## lithium zinc nitride (space group F-43m)
HSE06 results
calculated band gap: 1.71 eV
experiment: band gap = 1.98 eV (photoacoustic spectroscopy)

## LiNbO3-type zinc metagermanate (space group R3c), (0001) biaxial strain, ε = +1%
PBEsol results
orientationally averaged effective hole mass (harmonic average): 2.872 mₑ
strain energy per atom: 2.526 meV per atom
average in-plane stress (tensile positive): 4.515 GPa

## VSe2 (space group P-3m1)
PBE+D3(BJ) results
remark: not the ground state
cell volume per atom: 18.8 Å³ per atom

## Li3TaO4 (space group Pmn21)
r2SCAN results
remark: without LO-TO splitting
highest-frequency Γ mode without LO–TO splitting: 848 cm-1

## titanium dioxide (space group Fd-3m)
PBE0 results
calculated minimum direct band gap: 5.407 eV
experiment: TiO2 (anatase, I41/amd): smallest direct gap = 3.5 eV

## ordered Ga0.5Al0.5As0.5Sb0.5 (space group R3m)
PBE results
remark: doubtful: the gap is so narrow that the bands may be inverted
CBM effective mass: 0.04 mₑ

## Sr2RuNbO6 (space group C2/m), +1.6% biaxial strain in the (001) plane, other dimensions held
PBEsol results
mean nearest-neighbor separation: 2.122 Å
shortest bond length from Sr to its first coordination sphere: 2.634 Å
maximum distance from Sr to its first-shell neighbors: 3.015 Å

## MgTiO3 (space group P4mm)
r2SCAN results
remark: doubtful
orientationally averaged effective hole mass (harmonic average): 1.391 mₑ